Formula  Space group  Case  Functional  Remark  Result  experiment
L10 NiFe  -  -  WC  -  total magnetic moment per atom 1.58 Bohr magnetons per atom  Fe0.5Ni0.5 (alloy, Fm-3m): saturation moment per atom = 1.69 μB (experimental value quoted from Swartzendruber et al.)
Li2HPS4  P1  -3% uniaxial strain along [100]  PBEsol+D3  -  calculated band gap 2.46 eV  -
AuSbSn  R-3m  same cell size and shape as CuSbSn  HSE06 hybrid DFT  -  calculated band gap 0.00 eV  -
NaKPH  P3m1  uniaxially strained by +3% along [11-20], zero transverse strain  HSE06 hybrid DFT  -  average nearest-neighbor distance 2.184 Å; min. Na–1NN distance 2.891 Å; distance from Na to its farthest first-shell neighbor 2.928 Å  -
Ni3Rh4  Cm  7.5 GPa  optPBE-vdW  -  DOS near E_F (about ±0.2 eV) 1.613 states/eV per atom; near-E_F spin polarization -9.76 %; maximum local spin moment 0.488 μ_B  -
AgPt2Ru3  Cm  -  PBEsol+DMFT  -  largest paramagnetic-state d-shell local moment at long times 0.253 μ_B; largest equal-time local magnetic moment of any d shell 1.613 μ_B; quasiparticle mass enhancement 1/Z 1.204  -
CuInBr4  C2/m  -  PET-MAD-S 1.6+D3(BJ) (machine-learned potential)  -  mean atomic volume 26.4 Å3/atom  -
B5AlN4P2  R3  -  r2SCAN meta-GGA  -  mean atomic volume 9.0 Å3/atom  -
Ga6AuAg2Ni3Pd3  R3  -  GGA-PBEsol  -  mean atomic volume 15.3 Å3/atom  -
CdMg3RbP3  Pmm2  -  HSE06 hybrid DFT  doubtful: it includes the strain energy of another functional's geometry  E_f -0.61 eV atom⁻¹  -
ordered Ta0.2Nb0.8Ru  P2/m  -  PET-OMat-S (machine-learned potential)  -  E_f -0.24 eV atom⁻¹  -
AuSrAs  P-6m2  +2.4% isotropic strain within the (0001) plane  TM  -  DOS near E_F (about ±0.2 eV) 0.197 states/eV per atom; average Fermi velocity 3.793 10⁵ m/s; strain energy per atom 15.47 meV per atom; half-trace of the in-plane stress tensor (compression negative) 4.099 GPa  -
Ag4TiMg  Cmmm  +0.75% uniaxial deformation along [100]  SCAN+rVV10  -  calculated band gap 0.00 eV  -
YHI2  P63/mmc  -  rev-vdW-DF2+SOC  -  harmonic mean of the directional hole effective masses 1.464 m_0  -
TiMnAgS4  Imma  +3% (001) biaxial strain, out-of-plane dimension fixed  PBEsol+DMFT  -  largest paramagnetic-state d-shell local moment at long times 3.963 μ_B; largest equal-time local magnetic moment of any d shell 4.080 μ_B  -
Al5Cu3NiRu  P4mm  -  GGA-PBEsol  -  mass density 6.329 g/cm^3; average nearest-neighbor distance 2.531 Å; cell length a 2.981 Å; unit cell dimension c 14.33 Å; mean distance between the ruthenium site and the 8 closest atoms 2.528 Å  -
PbBePSb  Cc  -  GGA-PBEsol  -  softest optical mode frequency at q = 0 (negative if unstable) 48.27 cm^-1  -
RhNi5MnTa  Pmmm  -  SCAN  -  DOS near E_F (about ±0.2 eV) 0.643 states/eV per atom; near-E_F spin polarization -35.42 %; maximum local spin moment 3.793 μ_B  -
PdBa3O4  R-3c  -  GGA-PBEsol  -  E_f -2.02 eV atom⁻¹  -
FeTi2  I4/mmm  +1% isotropic strain within the (110) plane  PET-OMat-S (machine-learned potential)  -  mean atomic volume 14.3 Å3/atom  -
CrZn3  I4/mmm  spins alternating (110) planes  HSE06 hybrid DFT  -  DOS near E_F (about ±0.4 eV) 0.330 states/eV per atom; maximum local spin moment 3.728 μ_B  -
BaSrMg2Ag2  Cmcm  -  PET-MAD-S 1.6 (machine-learned potential)  -  bulk modulus K 30 GPa  -
TiGeSi2O8  Pm  -  LAK  -  harmonic mean of the directional hole effective masses 1.532 m_0  -
PtSnNbS6  P3m1  +2.25% shear, axes [1-100] and [11-20]  HSE06 hybrid DFT  -  DOS near E_F (about ±0.2 eV) 0.181 states/eV per atom  -
C8H4N2S2  P21/c  -  SevenNet-0+D3(BJ) (machine-learned potential)  doubtful: it relaxed to a cell whose proportions differ from the given one's by over 8%  E_f 0.03 eV atom⁻¹  -
C14H4Se12  P-1  -  rVV10  -  calculated minimum direct band gap 0.866 eV  -
C2HCl5  Pnma  1 GPa  HSE06+D3  -  cell length a 10.37 Å; lattice parameter b 10.38 Å; unit cell dimension c 6.045 Å; mass density 2.064 g/cm^3; average nearest-neighbor distance 1.560 Å; min. C–1NN distance 1.089 Å  -
CdO  P63mc  4 GPa  r2SCAN0  -  calculated band gap 1.88 eV  CdO (Fm-3m): optical gap = 2.29 eV (polycrystal, direct, Burstein-shifted, electron concentration 0.9 to 1.6e20 cm-3, photocurrent quantum yield spectra)
IrMn3  I4/mmm  -  r2SCAN meta-GGA  doubtful  DOS near E_F (about ±0.2 eV) 0.638 states/eV per atom; near-E_F spin polarization 26.22 %; maximum local spin moment 3.006 μ_B  IrMn3 (phase not stated): ordered moment = 2.6 μB (for Mn)
Mo3W2Ta3  Immm  -  GGA-PBEsol  -  DOS near E_F (about ±0.2 eV) 0.457 states/eV per atom  -
Cu2SrGeS4  P3221  -  GGA-PBEsol  -  energy at which optical absorption first reaches 10 per micrometre 1.952 eV; reflectance R at λ = 589 nm 33.88 %; RI at 589 nm 3.575; RI at 193 nm 2.333; extinction coefficient k at 193 nm 1.631  -
SnHf4S6Se4  P3m1  0.5 GPa  HSE06+D3  -  calculated band gap 1.26 eV  -